{"compound": "rutile titania", "space_group": "P42/mnm, #136", "method": "GW (G0W0 from PBE)", "calculated Eg^dir [eV]": 3.243, "experiment": "smallest direct gap = 3.2 eV (rutile)"}
{"compound": "AgCuF2", "space_group": "P4/mmm", "method": "PBE+D3(BJ)", "average volume per atom [Å³ per atom]": 13.6}
{"compound": "GdAgS2", "space_group": "R3m, #160", "system": "-1.2% (0001) biaxial strain", "method": "DFT-PBE", "lattice parameter a [Å]": 4.369, "cell parameter along the c axis [Å]": 19.46, "ρ [g/cm^3]": 5.098, "mean distance to the closest neighbouring atom [Å]": 2.569, "shortest center-to-vertex distance in the Ag coordination polyhedron [Å]": 2.531, "maximum first-shell bond length around silver [Å]": 2.857}
{"compound": "HfZr2NbO8", "space_group": "Pmm2, #25", "system": "+3% strain along [100], no Poisson relaxation", "method": "DFT-PBE", "remark": "doubtful", "electronic density of states near the Fermi level (within about 0.4 eV) [states/eV per atom]": 0.254}
{"compound": "YReFe2Si2", "space_group": "Cmmm, #65", "system": "at the lattice parameters of YReRu2Si2", "method": "WC", "magnetic moment [μB/atom]": 0.65}
{"compound": "SnSiO4", "space_group": "Cmmm, #65", "method": "r2SCAN+rVV10", "direction-averaged hole mass mh (harmonic mean) [m0]": 1.347}
{"compound": "LiBiO2", "space_group": "R-3m", "method": "SCAN", "calculated Eg^dir [eV]": 1.659}
{"compound": "tin carbide", "space_group": "P3m1, #156", "method": "DFT-PBE", "remark": "without LO-TO splitting", "maximum zone-center phonon frequency (no LO-TO splitting) [cm^-1]": 794}
{"compound": "ilmenite-type zinc metagermanate", "space_group": "R-3, #148", "method": "HSE06@PBE", "calculated Eg^dir [eV]": 4.063}
{"compound": "NaLiAu2Ge2", "space_group": "Imm2, #44", "system": "+1.6% (100) biaxial strain", "method": "PBE+D3", "electronic density of states near the Fermi level (within about 0.2 eV) [states/eV per atom]": 0.265}
{"compound": "lanthanum tantalate", "space_group": "Cmc21, #36", "method": "MACE-MPA-0 (machine-learned potential)", "formation energy per atom [eV atom⁻¹]": -3.43}
{"compound": "sodium molybdate", "space_group": "Fd-3m, #227", "system": "ε_[001] = -0.5%, uniaxial", "method": "DFT-PBEsol", "static relative permittivity": 6.4, "experiment": "unstrained Na2MoO4 (α, Fd-3m): static permittivity = 4.1 (ceramic, at 13.394 GHz, sintered at 660 °C)"}
{"compound": "SnSi3", "space_group": "P-4m2, #115", "system": "at the lattice parameters of GeSi3", "method": "DFT-PBE", "calculated band gap [eV]": 0.00}
{"compound": "YAlO3", "space_group": "I4/mcm", "method": "SevenNet-0+D3(BJ) (machine-learned potential)", "average volume per atom [Å³ per atom]": 10.1, "experiment": "YAlO3 (P63/mmc): volume = 12.34 Å³/atom (diffraction)"}
{"compound": "ilmenite-type potassium metaantimonate", "method": "DFT-r2SCAN", "average volume per atom [Å³ per atom]": 15.4, "experiment": "volume = 15.11 Å³/atom (diffraction)"}
{"compound": "RbKNb2O6", "space_group": "P4/mmm, #123", "system": "+1.6% strain along [001], no Poisson relaxation", "method": "DFT-PBEsol", "energy relative to the unstrained structure [meV/atom]": 3.974, "applied uniaxial stress (σ > 0 for tension) [GPa]": 5.980}
{"compound": "GeSi9", "space_group": "Cm, #8", "system": "under an applied pressure of 3 GPa", "method": "DFT (LDA)", "direction-averaged hole mass mh (harmonic mean) [m0]": 0.211}
{"compound": "RbVO2", "space_group": "P4/mmm, #123", "method": "DFT-PBEsol", "electronic density of states near the Fermi level (within about 0.2 eV) [states/eV per atom]": 0.978, "average Fermi velocity [10⁵ m/s]": 1.539, "spin polarization around the Fermi energy [%]": 99.95, "largest on-site spin moment [μB]": 2.252}
{"compound": "BaPbZr2O6", "space_group": "Pmm2", "method": "HSE06@PBE", "calculated band gap [eV]": 4.92}
{"compound": "HgZn4S3Se2", "space_group": "Cm, #8", "system": "+1% (0001) biaxial strain", "method": "DFT-PBEsol", "lattice parameter a [Å]": 6.850, "b [Å]": 3.954, "cell parameter along the c axis [Å]": 16.32, "ρ [g/cm^3]": 5.435, "mean distance to the closest neighbouring atom [Å]": 2.379, "shortest center-to-vertex distance in the Zn coordination polyhedron [Å]": 2.316}
{"compound": "ZrW2MoN4", "space_group": "P2/m, #10", "system": "-1% (001) biaxial strain", "method": "PET-OMAD-S (machine-learned potential)", "energy relative to the unstrained structure [meV/atom]": 3.860, "direction-averaged in-plane stress σip (positive for tension) [GPa]": -6.102}
{"compound": "Fe5Co4Pt2Ni3", "space_group": "P4mm", "method": "EAM (force field)", "bulk modulus B0 [GPa]": 191}
{"compound": "cubic cesium lead trifluoride", "system": "-0.75% (001) biaxial strain", "method": "PBE+D3", "calculated band gap [eV]": 2.77}
{"compound": "BiSbSe2Te", "system": "sheet", "method": "DFT-PBE", "ionization potential [eV]": 5.65}
{"compound": "Sr6MnNb2O12", "space_group": "C2/m, #12", "method": "DFT-r2SCAN", "magnetic moment [μB/atom]": 0.24}
{"compound": "CsKH6PbO6", "space_group": "R3, #146", "method": "DFT-PBE", "average volume per atom [Å³ per atom]": 12.7}
{"compound": "Hf3Ti2NbN6", "space_group": "Amm2, #38", "system": "under +2.25% shear between [001] and [010]", "method": "DFT-PBE", "electronic density of states near the Fermi level (within about 0.4 eV) [states/eV per atom]": 0.353, "energy relative to the unstrained structure [meV/atom]": 3.077, "shear stress σs [GPa]": 4.024}
{"compound": "Hg3S2Se", "space_group": "I-4m2", "method": "PET-MAD-S 1.6 (machine-learned potential)", "remark": "without LO-TO splitting", "maximum zone-center phonon frequency (no LO-TO splitting) [cm^-1]": 239}
{"compound": "Ru2FeBi", "space_group": "Fm-3m, #225", "method": "DFT-r2SCAN", "electronic density of states near the Fermi level (within about 0.2 eV) [states/eV per atom]": 0.465, "average Fermi velocity [10⁵ m/s]": 3.082, "spin polarization around the Fermi energy [%]": -14.33, "largest on-site spin moment [μB]": 3.370}
{"compound": "molybdenum mononitride", "space_group": "P63/mmc, #194", "system": "-1.6% (0001) biaxial strain", "method": "DFT-PBE", "calculated band gap [eV]": 0.00, "experiment": "unstrained MoN (hexagonal, ordered, P63mc): band gap = 0 eV (a metal, no gap)"}
{"compound": "TaMo3S8", "space_group": "Pmm2, #25", "system": "ε_[001] = -2.4%, uniaxial", "method": "r2SCAN+D3(BJ)", "maximum first-shell bond length around tantalum [Å]": 2.430, "average strain perpendicular to the loading direction [%]": 0.474}
{"compound": "tantalum ditelluride", "system": "isolated sheet", "method": "DFT-PBE", "remark": "without LO-TO splitting", "maximum zone-center phonon frequency (no LO-TO splitting) [cm^-1]": 202}